Calculated properties

AgPtK5O2 [P4/mmm] by r²SCAN → elastic constant C44 8.78 GPa, ν_H 0.267, polycrystalline longitudinal sound velocity 3.490 km s⁻¹, speed of sound (shear waves, polycrystal) 1.967 km s⁻¹, elastic Debye temperature θ_D 212.2 K
ZnCd3S3Se [R3m] by GGA-PBEsol → average volume per atom 19.4 Å³/atom
CdRb2CsF5 [Immm], -1.5% biaxial strain in the (100) plane by GGA-PBEsol → computed band-gap energy 4.35 eV
Ca3GeO [Imma], +2.25% uniaxial strain along [010] by GGA-PBEsol → average volume per atom 20.7 Å³/atom; vs experimental value: unstrained Ca3GeO (Pm-3m): volume 21.14 Å³/atom (diffraction)
Co5FeGe3 [P63/mcm] by PBEsol+DMFT → computed band-gap energy 0.00 eV
AlW2C [P63/mmc] by r²SCAN → average volume per atom 13.2 Å³/atom
NbAu3Te4 [Ima2] by vdW-DF2 (remark: doubtful: it includes the strain energy of another functional's geometry) → configurational energy (P-43m ordering taken as zero) 106.6 meV per atom
SiP2O6F2 [P-3] by DD-r2SCANH → computed band-gap energy 11.41 eV
MnBaSb2 [P4/nmm] by r²SCAN → magnetization M 0.00 μB/atom
Ag3K2CsC6 [C2/m] by MACE-MPA-0 (machine-learned potential) → average volume per atom 26.8 Å³/atom
HfSe2I2 [P-1] by rev-vdW-DF2 → average volume per atom 31.5 Å³/atom
Pt6GeSi2 [Fmmm] by PET-OMAD-S (machine-learned potential) → bulk modulus B_0 208 GPa
BiCa2SbO6 [R-3] by MACE-MPA-0 (machine-learned potential) → G_VRH 57.17 GPa, VRH Young's modulus 147.9 GPa, elastic constant C11 222.8 GPa, elastic constant C12 104.6 GPa, elastic constant C13 69.36 GPa, elastic constant C33 166.9 GPa
β-berlinite (AlPO4) by HSE → computed lowest direct band-gap energy E_dir 7.477 eV
Zn2NiRh4Cr [P4/mmm] by WC → DOS near E_F (about ±0.2 eV) 1.185 states/eV per atom
Al2CoSO8 [Cmmm] by HSE → computed band-gap energy 1.76 eV
HfPb2Se4 [I4/mmm] by HSE → computed lowest direct band-gap energy E_dir 0.874 eV
Ir2CoGe4 [C2/m] by optPBE-vdW → magnetization M 0.06 μB/atom
Ti2Nb3Ru5 [P4/mmm] by HSE → computed band-gap energy 0.00 eV
K2AuCuTe2 [C2/m] by LDA → direction-averaged hole mass m_h (harmonic mean) 0.544 m_e
PbSeS [P4/mbm] by LAK → computed band-gap energy 0.48 eV
ScCuBrI3 [P1] by optB88-vdW (remark: doubtful) → conduction-band effective mass 2.43 m_e
TiScNa2O4 [P2/m], +2.4% biaxial strain in the (001) plane by GGA-PBEsol → DOS near E_F (about ±0.2 eV) 0.387 states/eV per atom, spin polarization around the Fermi energy 90.75 %, largest local spin magnetic moment μ_spin 0.760 μB, strain energy E_s 10.90 meV per atom, direction-averaged in-plane stress σ_ip (positive for tension) 6.559 GPa
ReRb2CsO4 [I-42m] by HSE → ρ 5.152 g/cc, average distance from each atom to its closest neighbor 2.221 angstrom, a-axis length 6.631 angstrom, lattice constant c 8.123 angstrom, average of the 4 shortest interatomic distances from the Re site 1.808 angstrom